N (space group P-1) / HSE06+D3(BJ) / calculated band-gap energy: 9.01 eV [experimental value: N2 (Pa-3): optical gap 8.5 eV (film, 6 K, VUV absorption)]
HfNb$_2$MoAs$_4$ (space group Pmm2) / LDA (remark: doubtful: it includes the strain energy of another functional's geometry) / formation energy from the elements: -0.66 eV atom⁻¹